LaYAl2O6 (Imm2) / DFT (PBE) / bulk modulus B$_{0}$: 182 GPa
NbReS3Se (P3m1) / r2SCAN+rVV10 / calculated energy band gap: 0.00 eV
orthorhombic W$_{2}$C, -1.6% axial strain in the [001] direction / DFT (PBEsol) / lattice parameter a: 4.749 angstrom / lattice constant b: 6.057 angstrom / c-axis lattice parameter: 5.100 angstrom / crystal density: 17.19 g/cm3 / mean nearest-neighbour distance: 2.084 angstrom / shortest bond length from C to its first coordination sphere: 2.084 angstrom; vs expt.: W2C (Pbcn): a = 4.719, b = 6.017, c = 5.181 Å (single crystal, single-crystal X-ray diffraction, on the paper's own axes); unstrained W2C (hexagonal (L'3), P63/mmc): density 17.34 g/cm³ (X-ray density)
NaMgAs (P4/nmm) / DFT (PBEsol) (remark: without LO-TO splitting) / highest phonon wavenumber at q = 0 (without LO–TO splitting): 308 cm⁻¹
PtMoSe$_{2}$Te$_{2}$ (Pm) / rev-vdW-DF2 / volume per atom: 23.6 A^3/atom
O3-type NaCrO$_{2}$, -2% axial strain in the [1$\bar{1}$00] direction / DFT (PBEsol) (remark: not the ground state; without LO-TO splitting) / highest phonon wavenumber at q = 0 (without LO–TO splitting): 557 cm⁻¹
perovskite-type Sc$_{3}$InB, external pressure of 6 GPa / PET-OMat-S (machine-learned potential) / volume per atom: 19.2 A^3/atom; vs expt.: Sc3InB (Pm-3m) at ambient pressure: volume 18.96 Å³/atom (diffraction)
Na$_{2}$TaAsO$_{6}$ (R$\bar{3}$) / DFT (PBE) / volume per atom: 10.9 A^3/atom
InS, free-standing 2D crystal, uniaxially strained in-plane by +1.5%, normal to a shortest lattice vector, remaining dimensions unchanged / MACE-MPA-0 (machine-learned potential) / energy relative to the unstrained structure: 1.577 meV atom⁻¹ / σ$_{2D}$ (uniaxial, tensile positive): 0.984 N/m
NaBaTiBiO6 (F-43m), under 12 GPa pressure / revPBE (remark: doubtful) / hole effective mass (harmonic mean over directions): 1.325 m₀
periclase (MgO), external pressure of 4.5 GPa / DFT (PBE) / electron effective mass: 0.35 m₀
ZnSe (P6$_{3}$/mmc) / WC / volume per atom: 18.8 A^3/atom; vs expt.: ZnSe (F-43m): volume 22.76 Å³/atom (diffraction)
Ni3Cu3Sn2 (Amm2), +2.4% biaxial strain in the (100) plane / DFT (PBE) / density of states within about 0.2 eV of the Fermi energy: 0.578 states/eV per atom / energy relative to the unstrained structure: 8.710 meV atom⁻¹ / average in-plane stress (tensile positive): 4.181 GPa
Co$_{4}$Ni$_{3}$Al$_{7}$ (P3m1) / SevenNet-l3i5 (machine-learned potential) / bulk modulus B$_{0}$: 141 GPa
Mg3S2Se (P-3m1) / PBE+D3(BJ) / calculated energy band gap: 2.02 eV
B$_{2}$NAs (R3m) / DFT (PBE) / density of states within about 0.2 eV of the Fermi energy: 0.030 states/eV per atom